DFT results

Task: estimate the r2SCAN meta-GGA result for the (10-10) surface of Y2PdAs2 (P63mc) (11.0 Å film).
Answer: density of states within about 0.2 eV of the Fermi level 0.264 states/eV per atom

Task: estimate the r2SCAN meta-GGA result for AlCu2Sc4Zn(11-20) (R-3m, no. 166) (7.0-Å-thick slab).
Answer: density of states within about 0.2 eV of the Fermi level 0.863 states/eV per atom

Q: What does r2SCAN meta-GGA give for Ga substituting for Al in NiAl (I41/amd) (1 in 18)?
A: The lattice constant a is 3.469 Å, the lattice constant c is 7.898 Å, the mean distance from the doped site to its 12 nearest neighbours is 2.574 Å and the change in volume per atom is 0.039 %.

Task: estimate the r2SCAN meta-GGA result for B20 FeGe (P213).
Answer: calculated band gap 0.00 eV
Experimentally, it has a band gap of 0 eV (a metal, no gap).

Task: estimate the GGA-PBEsol result for AuPtTi6 (Pm-3, no. 200).
Answer: density of states within about 0.4 eV of the Fermi level 1.141 states/eV per atom

Task: estimate the HSE06 hybrid DFT result for Au2SiTe4 (I-42m, no. 121).
Answer: density of states within about 0.2 eV of the Fermi level 0.550 states/eV per atom

Q: What does MACE-MPA-0 (machine-learned potential) give for CdPb2SnTe4 (R3m, no. 160)?
A: The elastic constant C44 is 16.89 GPa, the Poisson's ratio (Hill average) is 0.340, the longitudinal speed of sound in a polycrystal is 2.857 km/s, the transverse speed of sound in a polycrystal is 1.407 km/s and the elastic Debye temperature is 146.7 K.

Q: What does SG4 give for AgAuSr(110) (Pnma, no. 62) (6.0-Å-thick slab)?
A: The density of states within about 0.2 eV of the Fermi level is 0.317 states/eV per atom.

Q: What does r2SCAN meta-GGA give for GaMg(001) (Cmcm, no. 63) (10.3-Å-thick slab) (remark: doubtful)?
A: The density of states within about 0.2 eV of the Fermi level is 0.426 states/eV per atom.

Q: What does r2SCAN meta-GGA give for barium bismuth oxyborate(001) (C2/m, no. 12) (12.8-Å-thick slab)?
A: The surface energy is 0.26 J/m².

Q: What does GGA-PBEsol give for AtK2LaO6(110) (Fm-3m, no. 225) (9.2-Å-thick slab)?
A: The ionization potential is 5.57 eV.

Task: estimate the AM05+U result for BeCrLa3S7 (P6_3, no. 173) (remark: not the ground state).
Answer: calculated widest gap near the Fermi level 1.080 eV and calculated gap between filled and empty levels 1.080 eV

Q: What does r2SCAN meta-GGA give for a neutral Se-on-Pb antisite in lead selenide (P-3m1, no. 164) (Pb-rich limit, 36-atom supercell) (remark: doubtful: the cell's symmetry or starting geometry may have kept it from a lower structure)?
A: The formation energy is 4.39 eV.

Task: estimate the r2SCAN meta-GGA result for C5Ta3W2(010) (Immm, no. 71) (6.6-Å-thick slab).
Answer: surface energy 1.51 J/m²

Task: estimate the HISS result for Ba2GePd (R3m, no. 160).
Answer: calculated band gap 0.00 eV

Q: What does r2SCAN+D4 give for Si on the As site (site 2 of 3) in Al4As3P (P3m1, no. 156) (on 1 of 12 sublattice sites) (remark: doubtful: the moment doesn't fit the electron count, so bands are partly filled on this k-mesh)?
A: The net spin moment of the cell is 0.555 μB and the largest spin moment on one atom is 0.130 μB.

Q: What does HSE06+D3 give for Hf3Se10TiZr (Cm, no. 8)?
A: The calculated band gap is 0.80 eV.

Task: estimate the HSE06 hybrid DFT result for Cu on the Ag site in AgInY4 (P4/mmm, no. 123) (on 1 of 4 sublattice sites).
Answer: substitution energy 0.22 eV

Task: estimate the r2SCAN+D3(BJ)-ATM result for Ba2O2RuSe2 (C2/m, no. 12) (remark: doubtful: it includes the strain energy of another functional's geometry).
Answer: formation energy -1.93 eV per atom

Q: What does r2SCAN+SOC give for Y on the Sc site (site 3 of 3) in Ru6Sc5Zr (C2/m, no. 12) (on 1 of 10 sublattice sites)?
A: The density of states within about 0.4 eV of the Fermi level is 0.739 states/eV per atom.

Q: What does PET-OMat-S+D3(BJ) (machine-learned potential) give for InSe6TlZn3 (R3, no. 146)?
A: The volume is 25.5 Å³ per atom.

Q: What does HSE06 hybrid DFT give for Hg2SiTe4(101) (I-42m, no. 121) (5.6-Å-thick slab)?
A: The mean distance to the nearest neighbour is 2.563 Å, the distance between the film's outermost nuclei is 4.069 Å and the shortest distance between two atoms is 2.483 Å.

Q: What does SevenNet-l3i5 (machine-learned potential) give for Cu on the Pt site in Ir2La6NiPt (R3, no. 146) (on 1 of 4 sublattice sites)?
A: The substitution energy is 2.28 eV.

Task: estimate the WC result for cubic SRO.
Answer: net magnetic moment 0.31 μB per atom
Experimentally, SrRuO3 (orthorhombic distorted perovskite (GdFeO3 type), Pnma) has a saturation moment per atom of 0.28 μB (high-field magnetization).